Calculations on MgH2CdO2Cl2 [P3m1] with LDA yield a CBM effective mass of 0.37 m_e.

With r2SCAN, we obtain for MnCuZn6 [P4/mmm] (+2% biaxial strain parallel to (001)) (remark: doubtful) a degree of spin polarisation around E_F of -28.79 % and an E_strained − E_unstrained of 3.138 meV/atom.

With PBEsol, we obtain for BaPd2Sn2 [C2/m] (remark: without LO-TO splitting) a highest phonon wavenumber at q = 0 (without LO–TO splitting) of 185 cm-1.

With MACE-MPA-0 (machine-learned potential), we obtain for 2H β-CuCNS an E_form of 0.09 eV per atom.

With mBEEF, we obtain for YNb2Ge2 [I4/mmm] an E_form of -0.66 eV per atom.

With MS0, we obtain for C49 TiSi2 [Cmcm] a cell volume per atom of 14.2 Å3/atom. Experimentally, TiSi2 (Fddd) has a volume of 14.14 Å³/atom (diffraction).

With PET-OMAD-S (machine-learned potential), we obtain for SrZnCdGeSi [C2] a Γ-point frequency of the computational cell's topmost phonon branch of 338.1 cm-1.

With GAM, we obtain for In2PAs [P2_1/m] (remark: without LO-TO splitting) a highest phonon wavenumber at q = 0 (without LO–TO splitting) of 355 cm-1.

With r2SCAN, we obtain for Ti2TaSb [P4/mmm] a mean density of states in a window of roughly ±0.2 eV centred on E_F of 0.700 states/eV per atom, an average band velocity magnitude at E_F of 3.519 10⁵ m/s, a ħω_p (directional average) of 3.855 eV, a basal-plane Drude plasma energy ħω_p of 3.638 eV, an unscreened plasma frequency along c of 4.257 eV and an orientation-averaged ρλ product of 13.54 10⁻¹⁶ Ω m².

Calculations on In3GaP4 [P-4m2] (cell parameters taken from In3GaAs4) with LDA (remark: doubtful: the gap is so narrow that the bands may be crossed or inverted) yield a calculated bandgap energy of 0.03 eV. In experiments on In0.75Ga0.25P (P63mc), the band gap is 1.6 eV (nanostructure, 10 K, photoluminescence assigned to band-to-band emission).

With r2SCAN, we obtain for AgNO3 [R-3c] (under +3% shear between [0001] and [11-20]) an E_strained − E_unstrained of 0.413 meV/atom and a shear stress σ_s of 0.337 GPa.

Calculations on zinc-blende CdTe [F-43m] (+1% uniaxial strain along [111], other dimensions held) with PET-MAD-S 1.6 (machine-learned potential) yield an E_strained − E_unstrained of 0.533 meV/atom and a σ (uniaxial, tension positive) of 0.537 GPa.

Calculations on AlB2P3 [P3m1] (under an applied pressure of 4 GPa) with r²SCAN+D3(BJ)-ATM yield a cell volume per atom of 13.9 Å3/atom.

Calculations on Zr2Pd2AlSb [I-42d] with PET-OMat-S (machine-learned potential) yield a C44 of 59.67 GPa, a Poisson's ratio (Voigt–Reuss–Hill average) of 0.294, a v_L (polycrystal) of 5.146 km/s, a v_t (polycrystal) of 2.779 km/s and a Θ_D (elastic) of 335.5 K.

With HSE06, we obtain for HfZn7 [Fm-3m] a mean density of states in a window of roughly ±0.2 eV centred on E_F of 0.433 states/eV per atom.

With HSE06, we obtain for Sr2In2Al2Te5Se3 [P1] (remark: doubtful: it includes the strain energy of another functional's geometry) an enthalpy of mixing ΔH_mix from the P4/nbm end members SrInAlTe4 and SrInAlSe4 of 16.05 meV/atom.

Calculations on NaLiGeF6 [P312] with PET-MAD-S 1.6 (machine-learned potential) yield a lowest q = 0 optical phonon frequency ν_opt (minus sign if imaginary) of 131.8 cm-1.

Calculations on In2PbI3Cl3 [P1] with HSE06 yield a calculated bandgap energy of 2.14 eV.

Calculations on BeZnTe2 [Pmn2_1] with vdW-DF2 yield a bulk modulus K of 42 GPa.

Calculations on EuAuGe [P-6m2] with HSE06 yield a calculated bandgap energy of 0.00 eV.

With HSE12s, we obtain for TiV2C2 [C2/m] a mean density of states in a window of roughly ±0.4 eV centred on E_F of 0.301 states/eV per atom and a Γ-point frequency of the computational cell's topmost phonon branch of 751.2 cm-1.

With r2SCAN, we obtain for Ba2MgTe2I2 [I4/mmm] a calculated bandgap energy of 1.52 eV.

With MACE-MPA-0 (machine-learned potential), we obtain for BaIrCoB2 [I-4m2] a Γ-point frequency of the computational cell's topmost phonon branch of 696.0 cm-1.

With PET-OMat-S (machine-learned potential), we obtain for La5YAu4In2 [I4mm] a lowest q = 0 optical phonon frequency ν_opt (minus sign if imaginary) of 26.56 cm-1.